Simulation summary

HSE06 gives C₂₄H₃₄N₂O₁₀ in P1̄ a calculated bandgap energy of 3.9 eV.

r²SCAN predicts that CaCd₂ in Imma has a calculated bandgap energy of 0.0 eV.

HSE06 predicts that K2MnBr4Cl2 in I4/mmm has a calculated bandgap energy of 1.1 eV.

r2SCAN+U gives NiO₄S in Pnma a calculated bandgap energy of 3.9 eV.

HSE06 gives Cl₁₂La₇Zn in R3̄ (remark: HSE06 closes the semilocal gap, though in our runs on magnetic salts it nearly always widened so narrow a gap, so its electrons may have settled in another state) a calculated bandgap energy of 0.0 eV.

HSE06 predicts that As₂SSe₂ in R3m has a calculated bandgap energy of 1.1 eV. In experiments on As2SSe2 (amorphous), the optical gap is 1.62 eV (298 K, photon energy where absorption coefficient is about 8 cm-1, optical transmission).

HSE06 gives GdInI in P-3m1 a calculated bandgap energy of 0.2 eV.

HSE06 gives C12H10Cl2Cu2N2 in P21/c a calculated bandgap energy of 1.8 eV.

r2SCAN+rVV10 gives Br₁₀Cs₄Sn₃ in I4/mmm a calculated bandgap energy of 0.9 eV.

HSE06 gives Li2AmBr6 in P-31m a calculated bandgap energy of 1.1 eV.

HSE06 predicts that C₁₄H₈Cl₂N₂O₄ in P1̄ has a calculated bandgap energy of 2.2 eV.

r²SCAN gives Hf6GaSn2 in P-62m a calculated bandgap energy of 0.0 eV.

HSE06 gives CoFO₄S in P1̄ a calculated bandgap energy of 2.6 eV.

HSE06 predicts that Sc2SnSe4 in Cmcm has a calculated bandgap energy of 1.1 eV.

HSE06 gives AgCuO₄Pb in Imma a calculated bandgap energy of 0.8 eV.

r²SCAN predicts that CrFe₃Ta₂ in R3̄m has a calculated bandgap energy of 0.0 eV.

HSE06 predicts that GeOSY₃ in P2₁/m has a calculated bandgap energy of 0.0 eV.

HSE06 predicts that F₃V in C2/c has a calculated bandgap energy of 3.2 eV.

HSE06 predicts that Br₆CdTe in C2/m has a calculated bandgap energy of 2.7 eV.

HSE06 gives K2PtU3O12 in R-3m a calculated bandgap energy of 3.0 eV.

HSE06 gives BaMg(SO4)2 in R-3 a calculated bandgap energy of 8.2 eV.

HSE06 predicts that RbCaNpBr6 in P-31c has a calculated bandgap energy of 3.8 eV.

HSE06 gives Ba₃Mn₂S₇ in I4/mmm a calculated bandgap energy of 0.0 eV.

HSE06 predicts that AgF₃Zn in P4/mbm has a calculated bandgap energy of 3.4 eV.

r²SCAN gives Rb3LuF6 in C2/m a calculated bandgap energy of 5.8 eV.

HSE06 gives Bi₂Nb₂O₁₂PbSrTi in I4mm a calculated bandgap energy of 2.4 eV.

r2SCAN+rVV10 predicts that Br₆CuRb in P1̄ has a calculated bandgap energy of 0.1 eV.

HSE06 gives TlHgVO5 in C2/c a calculated bandgap energy of 2.4 eV.

r²SCAN gives AgBa₃Sn in P2₁/m a calculated bandgap energy of 0.0 eV.

r²SCAN predicts that Ba₃Cu₂Ga₄ in P6̄m2 has a calculated bandgap energy of 0.0 eV.

r2SCAN+rVV10 predicts that Ra2BeSb2 in Ibam has a calculated bandgap energy of 0.8 eV.

HSE06 predicts that Zn2P2S6 in P-1 has a calculated bandgap energy of 3.8 eV. Measurements on Zn2P2S6 (C2/m) find a band gap of 3.4 eV.